Computed values

Compound & Symmetry & Case & Functional & Computed band gap [eV] & observed \\
\hline
CdMn3Te4 & P-3m1 & under 1.5 GPa pressure & RPBE & 0.00 & - \\
RuCo3 & R-3m & - & rSCAN & 0.00 & - \\
SnPtS4 & P-3m1 & - & HSE06 & 1.27 & - \\
rocksalt CaTe & Fm-3m & under uniaxial strain of -2% in the [001] direction & GW (G0W0@PBE) & 2.68 & unstrained CaTe (Fm-3m): optical gap 4.1 eV \\
spinel In2ZnO4 & - & - & PBE & 1.16 & - \\
Li4AlTaO6 & Amm2 & (100) plane strained biaxially by -3% & PBEsol & 3.05 & - \\
KLiNb2O6 & R32 & - & HSE06@PBE & 3.80 & - \\
AlB7N8 & P-6m2 & - & vdW-DF-cx & 3.20 & - \\
cubic spinel CdIn2O4 & - & (110) plane strained biaxially by -3% & HSE06@PBE & 2.32 & - \\
Ti2NbCN2 & I4mm & - & PBEsol & 0.00 & - \\
Al3ScN4 & P-43m & under uniaxial strain of +0.8% in the [110] direction & PBEsol & 3.12 & - \\
InGaSb2 & P3m1 & under uniaxial strain of -3% in the [11-20] direction, other dimensions fixed & PBEsol & 0.00 & unstrained Ga0.5In0.5Sb (alloy, F-43m): band gap 0.34 eV \\